First-principles data

rev-vdW-DF2 gives WMoSe<sub>4</sub> (space group P-6m2) an atomic volume of 20.6 Å³ per atom.

PBE predicts that LuInGaAlO6 (space group Cm) (+1.2% uniaxial strain along [010]) has an atomic volume of 12.0 Å³ per atom.

PBEsol predicts that TiHf<sub>3</sub>N<sub>4</sub> (space group P2<sub>1</sub>/m) (+2.4% (100) biaxial strain) has an atomic volume of 11.2 Å³ per atom.

PBE gives NiPt<sub>2</sub>Ge<sub>2</sub> (space group Amm2) (+0.5% [100] uniaxial strain) an atomic volume of 15.6 Å³ per atom.

PBE predicts that WMoN2 (space group P63/mmc) (-1.6% biaxial strain in the (0001) plane) has an atomic volume of 9.9 Å³ per atom.

vdW-DF-C09 gives NbTaLi<sub>2</sub>O<sub>6</sub> (space group R-3) an atomic volume of 10.6 Å³ per atom.

PET-OMAD-S (machine-learned potential) gives Ga<sub>2</sub>PAs (space group Cm) (+3% (001) biaxial strain) an atomic volume of 22.1 Å³ per atom.

PBE predicts that TiHf<sub>2</sub>SiO<sub>8</sub> (space group Cmm2) has an atomic volume of 11.0 Å³ per atom.

SevenNet-l3i5+D3(BJ) (machine-learned potential) predicts that BiLi<sub>2</sub>Cl<sub>5</sub> (space group I4/m) has an atomic volume of 23.9 Å³ per atom.

PBEsol gives Sr2ZnTeO6 (space group C2/m) an atomic volume of 12.6 Å³ per atom.

In the lab, PbTiO3 (P4mm) shows a volume of 12.67 Å³/atom (158 K, diffraction). r²SCAN predicts that cubic lead(II) titanate has an atomic volume of 12.2 Å³ per atom.

PET-MAD-S 1.6 (machine-learned potential) predicts that HgMg<sub>2</sub>STe<sub>2</sub> (space group P3m1) has an atomic volume of 30.6 Å³ per atom.

PBE gives Bi<sub>4</sub>Ga<sub>4</sub>CdNi (space group C222) (pressurized to 4.5 GPa) an atomic volume of 23.9 Å³ per atom.

LDA gives SiSn (space group F-43m) an atomic volume of 25.9 Å³ per atom.

Measurements on Mn2Ta (P63/mmc) find a volume of 13.26 Å³/atom (diffraction). PBEsol predicts that Mn<sub>2</sub>Ta Laves phase has an atomic volume of 12.7 Å³ per atom.

rev-vdW-DF2 predicts that Ge<sub>2</sub>C<sub>3</sub> (space group R3m) has an atomic volume of 11.3 Å³ per atom.

LDA predicts that Ga<sub>2</sub>B<sub>2</sub>N<sub>3</sub>P (space group Pmm2) has an atomic volume of 13.1 Å³ per atom.

Measurements on RbAs (P212121) at ambient pressure find a volume of 34.27 Å³/atom (diffraction). RPBE gives RbAs (space group P212121) (at 3 GPa) an atomic volume of 33.7 Å³ per atom.

LDA predicts that MoIrO<sub>5</sub> (space group Amm2) (-2.4% (001) biaxial strain) has an atomic volume of 12.2 Å³ per atom.

In the lab, Cu3Sn (Pmmn) shows a volume of 14.05 Å³/atom (diffraction). PBE+rVV10L gives ε-Cu3Sn (space group Pmmn) an atomic volume of 14.4 Å³ per atom.

Experiment gives Bi (R-3m) a volume of 35.38 Å³/atom (diffraction). PET-OMat-S (machine-learned potential) predicts that α-elemental bismuth has an atomic volume of 36.7 Å³ per atom.

PBE gives PdPt<sub>3</sub>Fe<sub>4</sub> (space group Cmmm) (+0.5% (010) biaxial strain) an atomic volume of 14.0 Å³ per atom.

PBEsol predicts that InB<sub>3</sub>N<sub>2</sub>As<sub>2</sub> (space group R3m) (pressurized to 8 GPa) has an atomic volume of 11.7 Å³ per atom.

GFN1-xTB (tight binding) predicts that SiGe (space group Amm2) (+1.2% (100) biaxial strain) has an atomic volume of 23.5 Å³ per atom.

PBE gives wurtzite beryllium selenide (-1.5% (0001) biaxial strain) an atomic volume of 17.0 Å³ per atom.

Experiment gives Si (Fd-3m) a volume of 20.02 Å³/atom (298 K, diffraction). MACE-MPA-0 (machine-learned potential) gives elemental silicon (space group I4/mmm) (I4/mmm symmetry prior to optimization) an atomic volume of 14.3 Å³ per atom.

SevenNet-0 (machine-learned potential) predicts that Ti<sub>2</sub>Zr (space group P6/mmm) (+1% (0001) biaxial strain) has an atomic volume of 19.5 Å³ per atom.

SevenNet-0 (machine-learned potential) predicts that AlCd<sub>3</sub>Au<sub>3</sub>As (space group Pmm2) has an atomic volume of 19.7 Å³ per atom.

In the lab, ZnS (P63mc) shows a volume of 19.71 Å³/atom (8-layer polytype, diffraction). PBEsol predicts that 8H-zinc monosulfide has an atomic volume of 19.2 Å³ per atom.

PBEsol gives PbCaC<sub>2</sub>O<sub>6</sub> (space group R-3) an atomic volume of 13.3 Å³ per atom.

PBEsol gives SnGeO<sub>4</sub> (space group Cmmm) (+0.75% (001) biaxial strain) an atomic volume of 10.9 Å³ per atom.

r²SCAN gives In4AlSbAs4 (space group Cm) an atomic volume of 28.6 Å³ per atom.